Crystal & Space group & Case & Theory & Remark & Result & experiment \\
\hline
IrNi5 & P-62m & - & HSE06 hybrid DFT & - & DOS within ~0.2 eV of EF 0.336 states/eV per atom; spin polarisation in the vicinity of the Fermi level -38.41 %; highest spin moment of any atom 0.989 Bohr magnetons & - \\
triclinic AlAsSSe3 & P1 & +1.6% uniaxial strain along [010], other dimensions held & GW (G0W0 from r²SCAN) & - & calculated minimum direct energy gap 2.654 eV & - \\
tetragonal Sr2InBi5 & I4/mmm & started as I4/mmm & rVV10 & - & volume per atom 32.9 Å³ per atom & - \\
rhombohedral SiZr3SnO10 & R3m & - & MACE-MPA-0 (machine-learned potential) & without LO-TO splitting & highest phonon wavenumber at q = 0 (without LO–TO splitting) 813 cm⁻¹ & - \\
monoclinic Ru7Ga3 & C2/m & - & r2SCAN meta-GGA & - & a 12.51 Å; unit-cell edge length b 4.343 Å; length of lattice vector c 5.210 Å; theoretical density 11.09 g/cm³; mean nearest-neighbor separation 2.547 Å; lattice parameter β (conventional cell) 104.1 deg & - \\
Fe3CoPt2 & C2/m & - & SevenNet-0 (machine-learned potential) & - & volume per atom 12.9 Å³ per atom & - \\
orthorhombic Mn2CoPt2Pd3 & Amm2 & at 20 GPa & PBEsol+DMFT & - & calculated VBM–CBM gap 0.00 eV & - \\
monoclinic LiGeBiSe3 & Cm & - & r²SCAN+rVV10+SOC & doubtful: it includes the strain energy of another functional's geometry & formation energy from the elements -0.54 eV/atom & - \\
orthorhombic Ta3Co5 & Cmmm & - & SG4 & - & DOS within ~0.2 eV of EF 0.932 states/eV per atom & - \\
tetragonal Cr3Pt5 & P4/mmm & - & PET-OMat-S (machine-learned potential) & doubtful: it relaxed to a cell whose proportions differ from the given one's by over 8% & Voigt–Reuss–Hill shear modulus 103.7 GPa; Young's modulus (Voigt–Reuss–Hill average) 268.1 GPa; single-crystal elastic constant C11 425.2 GPa; single-crystal elastic constant C12 70.59 GPa; single-crystal elastic constant C13 159.8 GPa; single-crystal elastic constant C33 310.3 GPa & - \\
LuNi2Al5 & Immm & - & DFT (PBEsol) & - & volume per atom 15.7 Å³ per atom & - \\
monoclinic Au2CdSiSe3Te & Cm & at 0.5 GPa & r²SCAN0 & - & calculated VBM–CBM gap 1.47 eV & - \\
Li2InICl2 & I-42m & - & AM05 & - & average electron effective mass 0.59 m_e & - \\
NaCl-type gallium antimonide & - & - & DFT (PBEsol) & - & single-crystal elastic constant C44 9.34 GPa; Poisson's ratio from the Hill-averaged bulk and shear moduli 0.355; longitudinal sound velocity vl (polycrystalline) 3.683 km/s; polycrystalline shear wave velocity 1.746 km/s; Debye temperature from elastic constants 205.3 K & GaSb (F-43m): longitudinal speed of sound = 4.3 km/s, transverse speed of sound = 2.52 km/s, Debye temperature = 265 K (bulk value); GaSb (sphalerite, F-43m): Poisson's ratio = 0.3 \\
cubic Laves phase YCo2 & Fd-3m & - & DFT (PBEsol) & - & volume per atom 14.6 Å³ per atom & volume = 15.65 Å³/atom (diffraction) \\
RuCo3Ni & R3m & - & PET-OMat-S (machine-learned potential) & - & lowest zone-centre optic mode frequency (negative when imaginary) 84.01 cm⁻¹ & - \\
rhombohedral Mo6Al7 & R-3m & -1% uniaxial strain along [0001] & r2SCAN meta-GGA & - & DOS within ~0.4 eV of EF 0.526 states/eV per atom; total energy per atom referenced to zero strain 1.600 meV atom⁻¹; uniaxial stress σ (positive in tension) -3.389 GPa & - \\
tetragonal Mg2CuAlSe4 & I-42m & - & DFT (PBEsol) & without LO-TO splitting & highest phonon wavenumber at q = 0 (without LO–TO splitting) 343 cm⁻¹ & - \\
trigonal Hf2Au4Cd3 & P-3m1 & - & DFT (PBEsol) & - & bulk modulus B0 132 GPa & - \\
trigonal TiZr3S4Se4 & P3m1 & on the lattice of TiW3S4Se4 & r2SCAN meta-GGA & - & DOS within ~0.4 eV of EF 0.370 states/eV per atom & - \\
monoclinic Ba3Zn2Pb2Ge2 & Cm & - & r2SCAN meta-GGA & - & volume per atom 31.2 Å³ per atom & - \\
NiRhPdGa & F-43m & +2% biaxial strain in the (001) plane & TM & - & net spin moment 0.25 Bohr magnetons per atom & - \\
cubic zinc hexafluorotitanate & Fm-3m & at 8 GPa & evGW0@r²SCAN & - & calculated minimum direct energy gap 10.19 eV & - \\
AgBC4PN3 & R3m & -1.2% uniaxial strain along [11-20] & r²SCAN+D3(BJ) & - & calculated VBM–CBM gap 4.06 eV & - \\
monoclinic HfTiVTa2C5 & Pm & +2.4% biaxial strain in the (001) plane & r²SCAN+SOC & - & DOS within ~0.4 eV of EF 0.318 states/eV per atom & - \\
monoclinic Sn2CdTe3 & C2/c & on the lattice of Sn2GeTe3 & vdW-DF-cx & - & DOS within ~0.4 eV of EF 0.186 states/eV per atom & - \\
tetragonal Zr5Te4 & I4/m & -1.5% biaxial strain in the (001) plane & r2SCAN meta-GGA & - & DOS within ~0.2 eV of EF 0.551 states/eV per atom; total energy per atom referenced to zero strain 4.968 meV atom⁻¹; mean in-plane normal stress in the tension-positive convention -2.151 GPa & - \\
rhombohedral Y3BiO6 & R-3 & - & MACE-MPA-0 (machine-learned potential) & without LO-TO splitting & highest phonon wavenumber at q = 0 (without LO–TO splitting) 527 cm⁻¹ & - \\
HgPbSTe & R3m & - & DFT (PBEsol) & without LO-TO splitting & highest phonon wavenumber at q = 0 (without LO–TO splitting) 193 cm⁻¹ & - \\
orthorhombic GaInPAs & P222_1 & - & PBEsol0 & doubtful: it includes the strain energy of another functional's geometry & relative energy vs. Pmm2 ordering -0.290 meV atom⁻¹ & - \\
hexagonal MgMoN2 & P6_3/mmc & -1.5% biaxial strain in the (0001) plane & DFT (PBEsol) & - & a 2.856 Å; length of lattice vector c 10.56 Å; theoretical density 6.602 g/cm³; mean nearest-neighbor separation 2.103 Å; minimum distance from Mo to its nearest neighbors 2.094 Å; longest Mo–X distance (X = first-shell neighbor) 2.094 Å & unstrained MgMoN2 (P63/mmc): a = 2.924 Å (powder XRD) \\
monoclinic Ba3Sr2CaPd3Ag3 & C2 & - & HSE06 hybrid DFT & - & volume per atom 31.4 Å³ per atom & - \\